Simulation summary

We ran r²SCAN on Na₂B₄O₇ (sodium tetraborate) (space group C2) and found that its calculated Eg (direct) is 5.64 eV.
We ran GGA-PBE on CaTm₂O₄ (space group Fd3̄m) (remark: 4f moments left out) and found that its magnetic moment is 0.00 μB per atom.
When TlFeTe₂ (space group C2/m) is calculated with r2SCAN linear response, the paramagnetic Curie temperature θp from linear-response theory is -1922 K.
When LaWO₃N (space group Ima2) is calculated with r²SCAN, the volumetric mass density is 6.47 g/cc, the energy relative to competing phases is 43 meV atom⁻¹ and the E_coh is 6.73 eV per atom.
When AgF (space group C2/c) is calculated with HSE, the calculated Eg (direct) is 1.62 eV. Experiment gives AgF (Fm-3m) a smallest direct gap of 4.63 eV (single crystal, direct transition at zone centre).
We ran r2SCAN+U on Lu2CoIrO6 (space group P21/c) and found that its largest site-resolved magnetic moment is 2.51 Bohr magnetons, its magnetization is 0.21 T and its min(E_non-FM) − EFM is 23 meV per magnetic atom.
We ran PBEsol+DMFT at 600 K on KMnO2 (space group Pmmn) (double counting: following, kelvin: 600) and found that its magnetic-ion contribution to the states at the poorer edge of the DMFT gap (0 if there is no gap or a wide band sets it) is 64 %.
When UPtGe (space group P6₃/mmc) is calculated with r²SCAN (remark: the crystal is unstable), the negative of the reaction energy with ice is 2.08 eV per molecule.
When WOsGe (space group F4̄3m) is calculated with GGA-PBE, the formation energy is 0.06 eV per atom.
We ran r²SCAN on ordered Na₀.₅Li₀.₅AlS₂ (space group Pc) and found that its volumetric mass density is 2.04 g/cc, its energy relative to competing phases is 15 meV atom⁻¹ and its E_coh is 4.14 eV per atom.
We ran r²SCAN on CrAs₂O₇ (space group P1̄) (element: Li) and found that its average Li intercalation voltage is 4.33 V and its interstitial lithium storage capacity is 42 mAh/g.
When the ZrMoP (101̄0) surface (space group P6̄2m) is calculated with r²SCAN, the work function is 3.70 eV.
When SmAl₂Ge₂ (space group P3̄m1) is calculated with r²SCAN (remark: 4f moments left out), the magnetic moment is 0.00 μB per atom.
When KBS2O8 (space group P1) is calculated with r²SCAN, the volumetric mass density is 2.64 g/cc and the E_coh is 4.69 eV per atom.
We ran r2SCAN+U on Fr₂CdNiF₆ (space group Fm3̄m) and found that its compression modulus is 73 GPa.
When Li₂Fe₃O₄(AsO₄) (space group Imm2) is calculated with r2SCAN+U, the volumetric mass density is 4.52 g/cc and the energy relative to competing phases is 82 meV atom⁻¹.
We ran r²SCAN on TiBe₄Al (space group F4̄3m) and found that its formation energy is -0.07 eV per atom.
When Na2BeP2O7 (space group C2) is calculated with HSE, the formation energy is -2.44 eV per atom.
When Ta₄Al₃ (space group P6/mmm) is calculated with r²SCAN, the V/N is 16.6 Å³/atom.
When TaBO₄ (tantalum borate) (space group I4̄) is calculated with r²SCAN, the V/N is 18.0 Å³/atom. As measured, TaBO4 (I41/amd) has a volume of 8.82 Å³/atom (diffraction).
When NiBeB (space group Cmcm) is calculated with GGA-PBE, the volumetric mass density is 5.34 g/cc, the energy relative to competing phases is 141 meV atom⁻¹, the E_coh is 5.08 eV per atom and the N(EF) is 0.22 per eV per atom.
We ran GGA-PBE on Ti₉O (space group Cm) and found that its magnetic moment is 0.00 μB per atom.
When MgSn(BO₃)₂ (space group R3̄) is calculated with r2SCAN+rVV10, the volumetric mass density is 4.56 g/cc, the energy relative to competing phases is -30 meV atom⁻¹ and the E_coh is 6.07 eV per atom.
When CdB₂O₄ (cadmium metaborate) (space group Aea2) is calculated with r2SCANh, the formation energy is -2.24 eV per atom.
We ran GGA-PBE on C15 HfMo₂ and found that its compression modulus is 196 GPa.
We ran r²SCAN on SrO (strontium oxide) (space group Pm) and found that its formation energy is -2.82 eV per atom. In the lab, SrO (NaCl type, Fm-3m) shows a formation enthalpy of -592 kJ/mol, or -3.068 eV/atom (298 K).
We ran r²SCAN on CdTi(BO3)2 (space group R-3c) and found that its V/N is 10.2 Å³/atom.
When TiV₂B₂ (space group Cmmm) is calculated with r²SCAN, the modulus of elasticity in shear is 186 GPa and the E is 444 GPa.
We ran HSE on Na2SrTa2O7 (space group I4/mmm) and found that its calculated Eg (direct) is 4.30 eV.
We ran r2SCAN+rVV10 on ordered Hf₀.₅Zr₀.₅S₂ (space group Imma) and found that its volumetric mass density is 4.79 g/cc, its energy relative to competing phases is 10 meV atom⁻¹ and its E_coh is 5.95 eV per atom.
We ran r²SCAN on LiSr₂IrO₆ (space group I4/m) and found that its V/N is 12.1 Å³/atom.
We ran r2SCAN+U on Li₂MgSiO₄ (lithium magnesium orthosilicate) (space group I4̄2m) and found that its magnetic moment is 0.00 μB per atom.